DFT results

1. Ba2ZnH6 (space group Fm-3m): LDA magnetization M 0.00 μB per atom
2. sulphotsumoite (Bi3Te2S): r2SCAN+rVV10 −Re(ε)/Im(ε) at a wavelength of 633 nm 0.00, reflectance (633 nm) 60 %
3. BaLaGaO4 (space group I4mm): r²SCAN calculated density 6.87 g/cm³, formation energy with respect to competing phases 77 meV per atom, E_coh 5.80 eV per atom
4. CuZnSn3P5 (space group P21): r2SCAN+rVV10, averaged at 300 K mean hole effective mass mh* 0.45 mₑ
5. palladous bromide (space group P21/c): rev-vdW-DF2 calculated density 5.63 g/cm³ [experiment: density 5.173 g/cm³ (monoclinic, 289 K)]
6. CsI3 (space group Pnma): r²SCAN computed E_gap 2.11 eV [experiment: band gap 1.79 eV (single crystal)]
7. LiBF4 (space group P3121): r²SCAN average volume per atom 12.2 Å^3/atom [experiment: volume 12.67 Å³/atom (200 K, diffraction)]
8. indium telluride chloride (space group C2/m): r2SCAN+rVV10 magnetization M 0.00 μB per atom
9. sodium tetrachloroiodate (space group I4/mcm): r2SCAN+rVV10 calculated density 2.99 g/cm³, formation energy with respect to competing phases -5 meV per atom, E_coh 2.26 eV per atom
10. CaLaSb (space group I4/mmm): PBEsol with the coupling to phonons electronic heat capacity coefficient γel 5.70 mJ/(mol K²)
11. Cs2CdTe2 (space group Ibam): r2SCAN+rVV10 formation enthalpy -1.09 eV per atom
12. In3SBr7 (space group P3m1): r2SCAN+rVV10 computed E_gap 2.69 eV
13. CaCr2Al20 (space group Fd-3m): r²SCAN average volume per atom 16.2 Å^3/atom
14. ZnZr(BO3)2 (space group R-3): r²SCAN magnetization M 0.00 μB per atom
15. TbSc4S5 (space group P63/mmc): r²SCAN coherence length ξ of the defect-free superconductor calculated with the r2SCAN functional 1298 nm, r2SCAN London penetration depth λL in the clean limit 64 nm, λ⟨ω²⟩ (r2SCAN) 233 meV², ω_log (r2SCAN) 20.7 meV
16. Tl3TaS4 (space group I-43m): a calculation of effective masses (r2SCAN on HSE06's structure, without spin-orbit coupling) smallest principal effective mass of holes 1.302 mₑ, maximum eigenvalue of the hole effective-mass tensor 1.302 mₑ, vertical energy spacing from the valence band edge to the next band below 0.32 eV